Crystal, Space group, System, Theory, Remark, Result, expt.
W4Si3Ge5, Imm2, at 10 GPa, r²SCAN, -, calculated band gap Eg 0.00 eV, -
AgHg2InTe4, I-42m, -, PET-MAD-S 1.6 (machine-learned potential), -, isotropic shear modulus μ (Hill approximation) 9.05 GPa; Hill-averaged Young's modulus 25.24 GPa; c11 45.76 GPa; c12 37.69 GPa; c13 36.90 GPa; c33 46.02 GPa, -
CoAgTe4, "P2/m, No. 10", at a pressure of 1 GPa, SevenNet-l3i5 (machine-learned potential), without LO-TO splitting, highest-frequency Γ mode without LO–TO splitting 231 1/cm, -
CuAuHgSiSe4, "I-4, No. 82", -, GGA-PBEsol, -, compression modulus 66 GPa, -
EuScZn4, "Pmmm, No. 47", -, PET-OMat-S (machine-learned potential), -, mean atomic volume 19.8 Å³/atom, -
Ag2CdVTe4, "I-42m, No. 121", "ε_[001] = -1%, uniaxial", r²SCAN, -, magnetic moment per atom 0.13 μB per atom, -
Rh2ZnIn, "P4/mmm, No. 123", -, BEEF-vdW, -, mean atomic volume 15.6 Å³/atom, -
AlBAs2, "P-4m2, No. 115", +0.75% isotropic strain within the (001) plane, PBEsol+D3(BJ), -, mean atomic volume 17.7 Å³/atom, -
MnPt5, Cmmm, -, PET-OMat-S (machine-learned potential), -, lowest Γ-point phonon frequency excluding acoustic modes (imaginary reported as negative) 88.65 1/cm, -
NaAlSe2, "P-3m1, No. 164", -, r²SCAN, -, mean atomic volume 20.9 Å³/atom, NaAlSe2 (C2/c): volume = 24.88 Å³/atom (diffraction)
Sn3TeSe8, R-3m, +2.25% shear strain between [11-20] and [0001], r2SCAN+D3(BJ), -, DOS near EF (about ±0.4 eV) 0.115 states/eV per atom; energy difference ΔE with respect to the unstrained lattice 0.336 meV atom⁻¹; τ_shear 0.181 GPa, -
Sc2HfTe4, "Cmmm, No. 65", -1% isotropic strain within the (001) plane, BEEF-vdW, -, DOS near EF (about ±0.2 eV) 0.634 states/eV per atom; energy difference ΔE with respect to the unstrained lattice 1.831 meV atom⁻¹; direction-averaged in-plane stress σip (positive for tension) -1.019 GPa, -
RbNS3, "R3m, No. 160", -, HSE, doubtful: it relaxed to a cell whose proportions differ from the given one's by over 8%, calculated band gap Eg 0.62 eV, -
MgTeO4, "I-4, No. 82", -, GGA-PBEsol, -, "c33 13.59 GPa; c44 4.36 GPa; Voigt-Reuss-Hill Poisson ratio ν_VRH 0.261; speed of sound (longitudinal, polycrystalline) 2.533 km/s; transverse acoustic velocity vT in polycrystalline form 1.440 km/s; ΘD (elastic) 170.0 K", -
dipotassium sulfate (K2SO4), "I4/mmm, No. 139", -, HISS, -, calculated band gap Eg 2.57 eV, -
AgHTe, "P21/m, No. 11", in the unit cell of NaHTe, GGA-PBEsol, -, lowest Γ-point phonon frequency excluding acoustic modes (imaginary reported as negative) 43.79 1/cm, -
Sc4PS3, "Pm-3m, No. 221", -, PET-OMAD-S (machine-learned potential), -, transverse acoustic velocity vT in polycrystalline form 4.096 km/s; ΘD (elastic) 523.9 K, -
TeSe2, "C2/m, No. 12", "ε_[001] = +1%, uniaxial", optPBE-vdW, -, calculated smallest valence-to-conduction band gap at the same k-point 0.468 eV, -
Ba2V2Se2OF2, I4/mmm, +1.5% uniaxial strain along [100], BEEF-vdW, not the ground state, mean atomic volume 19.8 Å³/atom, -
manganese germanium nitride (MnGeN2), "P63/mmc, No. 194", -, PET-OMat-S (machine-learned potential), -, lowest Γ-point phonon frequency excluding acoustic modes (imaginary reported as negative) 71.94 1/cm, -
Cs2PdClBr3, "Amm2, No. 38", -, GGA-PBEsol, -, transverse acoustic velocity vT in polycrystalline form 1.238 km/s; ΘD (elastic) 120.3 K, -
Ti2GaN MAX phase, -, -, GGA-PBEsol, -, electron-phonon resistivity at 300 K 20.3 uOhm cm, -
CdHg5S2Se4, "P1, No. 1", -, HSE, doubtful: the gap is so narrow that the bands may be inverted, orientationally averaged effective hole mass (harmonic average) 0.072 mₑ, -
AlCoRhNi, Pmmm, -, PET-OMat-S (machine-learned potential), doubtful: the cell and its end members may not have kept one structure, "energy of mixing ΔE_mix (reference states: AlCo2Ni and AlRh2Ni, both in space group P4/mmm) 32.58 meV atom⁻¹", -